We ran PET-OMAD-S (machine-learned potential) on SrCaY₄O₈ in Amm2, No. 38 ((001)-plane biaxial strain: -1.2%) and found that its energy relative to the unstrained cell is 3.060 meV/atom and its mean in-plane stress, positive in tension is -2.894 GPa.
When RbTlSc2Se4 in P-6m2 is calculated with GAM, the hole mass (harmonic mean over directions) is 0.585 m_e, the shear modulus (Hill average) is 20.40 GPa, the Young's modulus (Hill average) is 51.60 GPa, the elastic constant C11 is 65.59 GPa and the elastic constant C12 is 22.94 GPa.
We ran r2SCAN meta-GGA on B19 WIr in Pmma (+1.2% uniaxial strain along [001]) and found that its density of states within about 0.2 eV of the Fermi level is 0.622 states/eV per atom, its energy relative to the unstrained cell is 3.391 meV/atom and its uniaxial stress, positive in tension is 5.927 GPa.
We ran DFT (PBEsol) on NiAl in Pmmn, No. 59 and found that its density of states within about 0.4 eV of the Fermi level is 0.452 states/eV per atom and its energy relative to the CsCl type structure is 65.28 meV/atom.
When TaPd₇ in I4/mmm, No. 139 ((110)-plane biaxial strain: -1.5%) is calculated with SevenNet-0 (machine-learned potential), the volume is 15.4 Å³/atom.
When Sn₂Ge₃Si₃ in Amm2, No. 38 is calculated with r2SCAN meta-GGA, the formation energy is 0.11 eV/atom.
We ran r2SCAN+D3(BJ) on C₁₀H₁₂N₂ in Cc, No. 9 (pressure: 0.5 GPa) and found that its volume is 8.3 Å³/atom. Experiment gives C10H12N2 (Cc) at ambient pressure a volume of 8.86 Å³/atom (100 K, diffraction).
We ran rev-vdW-DF2 on LiAsO2 in P4/nmm and found that its lowest optical phonon at the zone centre (negative if imaginary) is -370.9 cm⁻¹, its reflectance at 589 nm is 28.54 %, its refractive index at 589 nm is 3.133, its extinction coefficient at 589 nm is 0.676, its refractive index at 193 nm is 1.657 and its extinction coefficient at 193 nm is 1.325.
When Mg₂Zn₅S₅Se₂ in R3m, No. 160 is calculated with SG4, the electron effective mass is 0.16 m_e.
We ran HSE06 hybrid DFT on columbite CaNb₂O₆ and found that its computed smallest direct gap is 5.404 eV.
We ran r2SCAN meta-GGA on Zr₂Cu₃Ga in Fmmm, No. 69 (in the Zr₂Zn₃Ga lattice) and found that its density of states within about 0.4 eV of the Fermi level is 0.804 states/eV per atom.
We ran DFT (PBEsol) on Cs2HfCl4Br2 in C2/m (remark: doubtful) and found that its electron effective mass is 1.86 m_e.
When HfO₂ in Pa3̄, No. 205 is calculated with r2SCAN meta-GGA (remark: doubtful: two programs disagree under PBEsol), the extinction coefficient at 193 nm is 1.871.
When GaB₃P₂Sb₂ in Amm2, No. 38 is calculated with DFT (PBEsol) (remark: without LO-TO splitting), the highest zone-center phonon is 643 cm-1.
We ran TM on GeHfO₃ in Pm3̄m, No. 221 and found that its volume is 13.5 Å³/atom.
We ran vdW-DF2 on H₅PCl₂ in Imm2, No. 44 and found that its electron effective mass is 0.48 m_e.